DFT results

| crystal | symmetry | system | method | remark | result | experiment |
|---|---|---|---|---|---|---|
| rubidium potassium manganese fluoride Rb₂KMnF₆ | I4/m | - | HSE06 | - | unit-cell parameter a 6.145 angstrom; unit cell dimension c 9.382 angstrom | - |
| BaInCrF6 | P3m1 | - | r²SCAN | - | unit-cell parameter a 5.754 angstrom; unit cell dimension c 4.657 angstrom | - |
| palladium zinc tin germanide Pd₄Zn₂SnGe | P4/mmm | - | r²SCAN | - | unit-cell parameter a 4.331 angstrom; unit cell dimension c 6.516 angstrom | - |
| magnesium gallium tin nitride MgGa₂SnN₄ | I4̄2m | In on the Sn site, substituted fraction x = 1/4 | r²SCAN | - | unit-cell parameter a 4.627 angstrom; unit cell dimension c 9.453 angstrom; mean dopant–neighbour distance over the 4 closest atoms 2.136 angstrom; relative change in mean atomic volume 0.357 % | - |
| Cu₂ZnGeS₂Te₂ | Fmm2 | In on the Ge site, substituted fraction x = 1/4 | r²SCAN | - | unit-cell parameter a 7.836 angstrom; b 8.136 angstrom; unit cell dimension c 11.50 angstrom; mean dopant–neighbour distance over the 4 closest atoms 2.618 angstrom; relative change in mean atomic volume 1.229 % | - |
| ε-InSe | P-6m2 | - | HSE06+D3 | - | unit-cell parameter a 4.029 angstrom; unit cell dimension c 17.14 angstrom | a = 4.005, c = 16.64 Å (X-ray diffraction) |
| MnBiSe₂I | C2/m | Pb on the Bi site, substituted fraction x = 1/6 | r²SCAN | not the ground state | unit-cell parameter a 13.54 angstrom; b 4.118 angstrom; unit cell dimension c 10.10 angstrom; mean dopant–neighbour distance over the 5 closest atoms 3.069 angstrom; relative change in mean atomic volume -0.747 % | - |
| TiMo7 | P2/m | - | r²SCAN | - | unit-cell parameter a 2.744 angstrom; b 8.883 angstrom; unit cell dimension c 5.210 angstrom | - |
| In2CuMnS4 | I-42m | - | r²SCAN | - | unit-cell parameter a 5.727 angstrom; unit cell dimension c 11.20 angstrom | - |
| La₃Pt₄ intermetallic | R3̄ | Co on the Pt site (site 2 of 3), substituted fraction x = 1/16 | r²SCAN | - | unit-cell parameter a 13.88 angstrom; unit cell dimension c 5.832 angstrom; mean dopant–neighbour distance over the 8 closest atoms 2.949 angstrom; relative change in mean atomic volume -0.758 % | - |
| SrGe | - | (001) film, about 10 Å thick | PBEsol | - | unit-cell parameter a 4.764 angstrom; b 11.32 angstrom; nearest-neighbor distance averaged over all atoms 2.895 angstrom; geometric thickness (center to center of the outermost atoms) 8.762 angstrom | - |
| Ag₆Al₅ intermetallic | Cm | - | r²SCAN | - | unit-cell parameter a 14.82 angstrom; b 2.911 angstrom; unit cell dimension c 8.410 angstrom | - |